Simulation summary

Si2H6O2S (Cmcm) by HSE06+D3 -> density 1.376 g/cm³, mean distance to the nearest neighbour 1.469 Å, lattice constant b 9.440 Å, lattice constant c 8.423 Å, mean distance from the Si site to its 3 nearest neighbours 1.475 Å
Sn3Zn3SeTe5 (P2/m) by GGA-PBEsol -> volume 26 Å³ per atom
Ba2NiPtO6 (P3m1) by WC -> electron effective mass 2.15 electron masses
3R-MoSe2 (R3m), [0001] axis strained uniaxially by -1% by r2SCAN+D3(BJ) -> calculated smallest direct gap 1.551 eV; vs observed: unstrained MoSe2 (P63/mmc): smallest direct gap = 1.57 eV (300 K, A exciton transition energy, exciton binding not added)
CaCdOS (P63mc), [0001] axis strained uniaxially by +1% by HSE06 hybrid DFT -> volume 20 Å³ per atom
Ta2Nb2C5 (Cm), +1.2% biaxial strain in the (001) plane by r2SCAN meta-GGA -> density of states within about 0.2 eV of the Fermi level 0.364 states/eV per atom, energy relative to the unstrained cell 5.835 meV/atom, mean in-plane stress, positive in tension 6.377 GPa
MnO (Cm) by SCAN -> largest spin moment on one atom 4.342 μB; vs observed: MnO (Fm-3m): ordered moment = 5 μB (for Mn, neutron diffraction)
delafossite LaCuO2 by r2SCAN meta-GGA (remark: doubtful) -> hole mass (harmonic mean over directions) 2.027 m_e
CN (Pnnm) by HSE06 hybrid DFT -> lattice constant a 3.916 Å, lattice constant b 5.263 Å, lattice constant c 2.360 Å, density 3.554 g/cm³, mean distance to the nearest neighbour 1.424 Å; vs observed: a = 3.935 Å (single crystal, synchrotron single-crystal XRD, on the paper's own axes)
TiSn3S4Te4 (C2) by OFR2 -> density of states within about 0.4 eV of the Fermi level 0.392 states/eV per atom
SiO2 (P6322), [11-20] axis strained uniaxially by -1.6% by GGA-PBEsol (remark: doubtful: two programs disagree under PBEsol) -> hole mass (harmonic mean over directions) 1.673 m_e, uniaxial stress, positive in tension -1.094 GPa
K2InH5 (P4/mmm) by GGA-PBEsol -> volume 17 Å³ per atom
V4AuAlSi2 (P-6m2) by HSE06 hybrid DFT -> elastic constant C33 242.2 GPa, elastic constant C44 88.02 GPa, Poisson's ratio (Hill average) 0.341
MgSrCaFeO6 (F-43m) by GGA-PBEsol (remark: without LO-TO splitting) -> highest zone-center phonon 788 cm⁻¹
VNi7 (Fm-3m) by HSE06 hybrid DFT -> density of states within about 0.2 eV of the Fermi level 0.479 states/eV per atom, spin polarisation near the Fermi level 8.47 %, largest spin moment on one atom 1.747 μB
BaZn2As2 (P-3m1) by r2SCAN-L -> calculated band gap 0.4 eV; vs observed: BaZn2As2 (tetragonal ThCr2Si2-type (beta), I4/mmm): band gap = 0.23 eV (ceramic, four-probe dc conductivity)
Mg5NiIn (P4/mmm), +0.75% (001) biaxial strain by N12 -> volume 20 Å³ per atom
TiNi2Ga (P4/mmm) by GGA-PBEsol -> elastic Debye temperature 381.5 K
Ba2SrRuO6 (Fm-3m) by r2SCAN meta-GGA -> density of states within about 0.2 eV of the Fermi level 0.507 states/eV per atom, spin polarisation near the Fermi level 100 %, elastic constant C11 215.3 GPa, elastic constant C12 63.50 GPa, elastic constant C44 17.96 GPa, largest spin moment on one atom 1.417 μB
Sc5PdSn4 (P4/mmm) by GGA-PBEsol -> lowest optical phonon at the zone centre (negative if imaginary) 38.05 cm⁻¹
RbKNaAuF6 (F-43m) by SevenNet-0 (machine-learned potential) (remark: without LO-TO splitting) -> highest zone-center phonon 451 cm⁻¹
TiMo2Al2 (P4/mbm), -3.6% (110) biaxial strain by r2SCAN meta-GGA -> lattice constant a 6.713 Å, lattice constant c 3.269 Å, density 6.633 g/cm³, mean distance to the nearest neighbour 2.487 Å, shortest distance from Al to its first shell of neighbours 2.370 Å, longest distance from Al to its first shell of neighbours 2.686 Å
Ag2F3 (R-3c), R-3 before relaxation by GGA-PBEsol -> calculated band gap 0.0 eV
CI2OS (P21/c) by rMS-RPBEl (remark: doubtful: it includes the strain energy of another functional's geometry) -> formation energy -0.1 eV per atom